## orthorhombic ordered In$_{0.8}$Ga$_{0.2}$Te (100) (Immm, #71), t$_{film}$ = 8.6 Å
DFT-r2SCAN results
calculated energy gap: 0.00 eV

## Ta6Ni7 (R-3m)
DFT-HSE06 results
calculated energy gap: 0.00 eV

## YNi2Cu4 (I4/mmm), (101) surface, 11.3 Å film
DFT-PBEsol results
calculated energy gap: 0.00 eV

## MgPd3P, (010) film, about 8 Å thick (on the ordered crystal's own axes), with Hg for the outermost Mg
DFT-HSE06 results
calculated energy gap: 0.00 eV

## rhombohedral lithium metagallate (LiGaO$_2$) (R3m, #160)
DD-RSH-CAM results
calculated energy gap: 4.32 eV
measured: LiGaO2 (Pna21): band gap 5.2 eV

## monoclinic calcium metagermanate (CaGeO$_3$) (C2/c, #15)
DFT-r2SCAN results
calculated energy gap: 3.83 eV

## tetragonal Cu$_5$Pt$_4$ (001) (I4/mmm, #139), t$_{film}$ = 5.7 Å
DFT-HSE06 results
calculated energy gap: 0.00 eV

## orthorhombic La$_4$GeP$_2$ (110) (Cmcm, #63), t$_{film}$ = 8.1 Å
HSEsol results
calculated energy gap: 0.00 eV

## Ga$_2$Y$_4$N, film, in (001) orientation,, roughly 15 angstroms thick, using the ordered phase's crystallographic axes, outermost yttrium atoms replaced by scandium
DFT-HSE06 results
calculated energy gap: 0.00 eV

## tetragonal lanthanum cobalt phosphide oxide (LaCoPO) (P4/nmm, #129)
HSE12s results
calculated energy gap: 0.00 eV
measured: band gap 0 eV (metallic, no gap)

## rhombohedral silicon monotelluride (SiTe) (R$\bar{3}$m, #166), two-dimensional crystal, 2L
rVV10 results
calculated energy gap: 0.00 eV
measured: bulk SiTe (amorphous): optical gap 1.24 eV (mobility edge to mobility edge transition, pump-probe reflectivity)

## monoclinic CuMg$_3$S$_2$Te$_2$ (C2, #5)
DFT-HSE06 results
calculated energy gap: 0.00 eV

## tetragonal Fe$_2$VSc (110) (P4/mmm, #123), t$_{film}$ = 8.2 Å
DFT-r2SCAN results
calculated energy gap: 0.00 eV

## cubic InCuRhZr (110) (F$\bar{4}$3m, #216), t$_{film}$ = 11.3 Å
DFT-HSE06 results
calculated energy gap: 0.00 eV

## rhombohedral Ga$_3$Co$_4$Mg (R$\bar{3}$m, #166)
DFT-HSE06 results
calculated energy gap: 0.00 eV

## monoclinic ordered CuAl$_{0.25}$Ga$_{0.75}$Te$_2$ (C2, #5)
DFT-PBEsol results
calculated energy gap: 0.44 eV
measured: CuAl0.25Ga0.75Te2 (alloy, I-42d): band gap 1.34 eV (nanostructure)

## monoclinic HgPH$_3$ (P2$_1$/m, #11)
DFT-HSE06 results
calculated energy gap: 2.44 eV

## rhombohedral Mo$_6$Nb (0001) (R$\bar{3}$m, #166), t$_{film}$ = 6.4 Å
DFT (LDA) results
calculated energy gap: 0.00 eV

## delafossite silver aluminium oxide (R$\bar{3}$m, #166)
DFT-HSE06 results
calculated energy gap: 2.84 eV
measured: band gap 3.2 eV (3-layer polytype, powder, diffuse reflectance)

## delta′-Ti2N (I41/amd), (101) surface, 7.4 Å film
HISS results
calculated energy gap: 0.00 eV

## WTiO4 (P21)
DFT-PBEsol results
calculated energy gap: 0.00 eV

## monoclinic Sn$_2$Pt (100) (P2$_1$/c, #14), t$_{film}$ = 12.1 Å
DFT-r2SCAN results
calculated energy gap: 0.00 eV

## Ga5BN6 (P-62m)
DD-r2SCANH results
calculated energy gap: 3.49 eV

## orthorhombic Ni$_5$Si (001) (Pmmn, #59), t$_{film}$ = 9.8 Å
MS-PBEl results
calculated energy gap: 0.00 eV